First-principles data

## Sr2MnSnO6 [P4/mmm]
PBE results
remark: not the ground state; doubtful
density of states within about 0.2 eV of the Fermi energy: 0.082 states/eV per atom
degree of spin polarisation around EF: 57.46 %

## Fe3RuW2 [Ama2, No. 40]
MACE-MPA-0 (machine-learned potential) results
VRH shear modulus G: 98.91 GPa
Hill-averaged Young's modulus: 265.5 GPa

## rock salt SnTe [Fm-3m, No. 225]
PBEsol results
lattice parameter a: 6.276 Å
crystallographic density Dx: 6.620 g cm⁻³
mean nearest-neighbour (NN) spacing: 3.138 Å
minimum first-shell distance around Sn: 3.138 Å
longest Sn bond length in the first coordination shell: 3.138 Å
expt.: a = 6.298 Å (cubic), density 6.445 g/cm³ (single crystal, 300 K)

## Ba2MoNiS6 [Fm-3m, No. 225]
PBE results
remark: doubtful: it includes the strain energy of another functional's geometry
enthalpy of formation: -1.04 eV/atom

## delta′-NTi2 [I41/amd, No. 141], at 7.5 GPa
LAK results
calculated electronic band gap: 0.00 eV

## CdO3Ti [R3c, No. 161], in the ZnTiO3 lattice
PBEsol results
remark: without LO-TO splitting
highest-frequency Γ mode without LO–TO splitting: 877 cm-1
expt.: unstrained CdO3Ti (R-3): highest zone-centre phonon 694 cm⁻¹ (powder, Raman spectroscopy)

## Sb2Se3 [Pnnm, No. 58]
PBE+D3(BJ) results
volume: 25.9 Å³ per atom
expt.: Sb2Se3 (Pnma): volume 26.92 Å³/atom (diffraction)

## Al2PSb [P-4m2]
GW (G₀W₀@PBE) results
calculated electronic band gap: 1.27 eV

## HfSe8Sn3 [P-4m2, No. 115], at 2 GPa
PBE+D3(BJ) results
(V − V0)/V0: -3.925 %

## MgTe2Zn [Cm, No. 8]
PBEsol results
crystallographic density Dx: 4.673 g cm⁻³
mean nearest-neighbour (NN) spacing: 2.673 Å
lattice parameter a: 16.32 Å
b: 4.403 Å
c: 7.689 Å
cell angle beta (conventional cell): 117.5 °

## MoHfP2 [P-3m1], +3.6% uniaxial strain along [11-20]
PET-OMat-S (machine-learned potential) results
volume: 16.4 Å³ per atom

## AlCo2Ti [P4/mmm, No. 123]
PBEsol results
magnetization M: 0.19 μB/atom
expt.: AlCo2Ti (L2_1, Fm-3m): saturation moment per atom 0.177 μB